Calculated properties

Crystal	Space group	Theory	Mean linear thermal expansion at 300 K by a learned potential [10⁻⁶/K]	Mean linear thermal expansion from 300 to 1000 K by a learned potential [10⁻⁶/K]	Mean Grüneisen parameter at 300 K by a learned potential	Thermal pressure coefficient at 300 K by a learned potential [MPa/K]	Thermal expansion along a at 300 K by a learned potential [10⁻⁶/K]	Thermal expansion along b at 300 K by a learned potential [10⁻⁶/K]	experiment
geikielite (magnesium titanate)	R3̄, #148	a learned potential, quasi-harmonic to first order, on a structure that the potential relaxed and DFT didn't	8.0	9.8	1.42	4.17	6.8	6.8	linear thermal expansion coefficient = 9.2 10⁻⁶/K (313 to 673 K, commercial dielectric ceramic grade), linear thermal expansion coefficient = 7.9 10⁻⁶/K (powder, in the basal plane, 298 to 473 K, high-temperature XRD)
scandium monogermanide (ScGe)	Cmcm, #63	a learned potential, quasi-harmonic to first order, on a structure that the potential relaxed and DFT didn't	11.4	12.0	1.61	3.29	9.9	12.1	-
GaHf₃N₂	P6₃/mmc, #194	a learned potential, quasi-harmonic to first order, on a structure that the potential relaxed and DFT didn't	6.6	7.4	1.57	3.87	7.5	7.5	-
ordered Hf₀.₂Zr₀.₈C	I4/m, #87	a learned potential, quasi-harmonic to first order, on a structure that the potential relaxed and DFT didn't	5.3	6.3	1.55	3.74	5.3	5.3	-